Simulation summary

We ran PBEsol on alpha-Zr in No. 194 ((0001) biaxial strain, ε_∥ = -3.6%, ε_⊥ = 0) and found that its mean nearest-neighbor separation is 3.070 Å, its minimum distance from Zr to its nearest neighbors is 3.070 Å and its maximum distance from Zr to its first-shell neighbors is 3.114 Å.
When Ge5Sn in P2/m (-1.2% biaxial strain in the (001) plane) is calculated with PBEsol, the calculated bandgap energy is 0.0 eV.
When YAl4N5 in R-3m is calculated with PET-MAD-S 1.6 (machine-learned potential), the mean atomic volume is 9 Å3/atom.
We ran PET-OMat-S (machine-learned potential) on Mn₃Co₆Al₂Sb in No. 164 and found that its lowest optical phonon frequency at Γ (imaginary shown as negative) is 102.0 cm^-1.
We ran TPSS on Ta₃Mo₂ in No. 69 and found that its electronic DOS in a window of about ±0.2 eV centered on the Fermi energy is 0.816 states/eV per atom.
When defect pyrochlore AgSbO₃ is calculated with PET-MAD-S 1.6+D3(BJ) (machine-learned potential), the bulk modulus B is 143 GPa.
When NbWS₂Se₂ in No. 156 is calculated with PBE (remark: doubtful: it includes the strain energy of another functional's geometry), the ΔE_f is -0.8 eV per atom.
We ran PBEsol on ordered ScIn₀.₅Al₀.₅O₃ in No. 146 and found that its mean atomic volume is 11 Å3/atom.
When TiW₂N₃ in No. 139 is calculated with PBEsol, the ΔE_f is -0.6 eV per atom.
We ran GFN1-xTB (tight binding) on InGa4AlN6 in Cm and found that its bulk modulus B is 94 GPa.
We ran PBE on CsBaSb₄ in No. 6 ((100) in-plane biaxial strain of +0.5%) and found that its lattice constant a is 5.462 Å, its b-axis lattice constant is 4.338 Å, its lattice parameter c is 10.65 Å, its ρ is 5.065 g/cm^3, its mean nearest-neighbor separation is 3.178 Å and its minimum distance from Ba to its nearest neighbors is 3.507 Å.
We ran PBE on InGaO₃ in No. 62 and found that its calculated minimum direct energy gap is 1.812 eV. As measured, InGaO3 (β-Ga2O3 type, C2/m) has a band gap of 3.3 eV (approximate).
We ran PBEsol on alpha-quartz SiO₂ in No. 154 and found that its energy difference ΔE with respect to the C2/c phase is -1.10 meV per atom.
When a nanosheet of ordered AlTe₀.₅Se₀.₂₅S₀.₂₅ is calculated with GLLB-SC, the calculated bandgap energy is 2.8 eV.
We ran PBE on a nanosheet of Cd₂SnBr₆ and found that its E_vac − E_CBM is 3.8 eV.
When ordered Rb₀.₅K₀.₅H in No. 123 is calculated with r2SCAN, the ρ is 2.106 g/cm^3, the mean nearest-neighbor separation is 2.921 Å, the lattice constant a is 4.132 Å, the lattice parameter c is 5.848 Å and the mean distance between the potassium site and the 6 closest atoms is 2.922 Å.
When tau-MnAl is calculated with LDA (VWN), the electronic DOS in a window of about ±0.2 eV centered on the Fermi energy is 0.582 states/eV per atom, the ⟨v_F⟩ is 4.425 10⁵ m/s, the spin polarisation of the electronic states near the Fermi level is -38.14 % and the highest spin magnetic moment among all atomic sites is 2.237 μ_B. In experiments on MnAl (τ, P4/mmm), the ordered moment is 1.94 μB (for Mn).
When Zr₃Ni₃Sb₄ in No. 220 (under an applied pressure of 5 GPa) is calculated with r2SCAN, the lattice constant a is 8.985 Å, the ρ is 8.579 g/cm^3, the mean nearest-neighbor separation is 2.580 Å, the minimum distance from Zr to its nearest neighbors is 2.751 Å, the maximum distance from Zr to its first-shell neighbors is 3.121 Å and the (V − V_0)/V_0 is -3.520 %. When Zr3Ni3Sb4 (I-43d) at ambient pressure is measured, a = 9.062 Å (295 K, diffraction).
When a nanosheet of CdI₂ is calculated with PBEsol, the E_vac − E_CBM is 3.9 eV.
When L10 FePt ((001) in-plane biaxial strain of +0.5%) is calculated with r2SCAN, the electronic DOS in a window of about ±0.2 eV centered on the Fermi energy is 0.634 states/eV per atom, the ⟨v_F⟩ is 5.182 10⁵ m/s, the spin polarisation of the electronic states near the Fermi level is -58.32 %, the highest spin magnetic moment among all atomic sites is 3.263 μ_B, the strain-induced change in total energy is 0.433 meV per atom and the half-trace of the in-plane stress tensor (compression negative) is 1.309 GPa. Experimentally, FePt (P4/mmm) has an ordered moment of 2.8 μB (for Fe, by neutron diffraction, on a bulk sample).
When GaAl2As2P in Cm is calculated with PBE, the lattice constant a is 13.27 Å, the b-axis lattice constant is 4.002 Å, the lattice parameter c is 5.654 Å, the ρ is 3.724 g/cm^3, the mean nearest-neighbor separation is 2.420 Å and the lattice angle β of the conventional cell is 115.2 deg.
We ran PBEsol on CuS in No. 131 (uniaxially strained by -3% along [110]) and found that its electronic DOS in a window of about ±0.2 eV centered on the Fermi energy is 0.376 states/eV per atom, its ⟨v_F⟩ is 6.482 10⁵ m/s, its strain-induced change in total energy is 0.137 meV per atom and its longitudinal stress in uniaxial tension (+) or compression (−) is -0.086 GPa.
We ran PBE on HfTiO4 in Pmmn (at 5 GPa) and found that its lattice constant a is 3.458 Å, its b-axis lattice constant is 3.499 Å, its lattice parameter c is 10.29 Å, its ρ is 7.744 g/cm^3, its mean nearest-neighbor separation is 1.980 Å and its minimum distance from Ti to its nearest neighbors is 1.942 Å. In the lab, HfTiO4 (Pbcn) at ambient pressure shows a density of 7.21 g/cm³.
We ran PET-OMAD-S (machine-learned potential) on 2H-Ge (uniaxially strained by -2.25% along [11-20]) and found that its mean atomic volume is 22 Å3/atom. In experiments on unstrained Ge (Fd-3m), the volume is 22.63 Å³/atom (diffraction).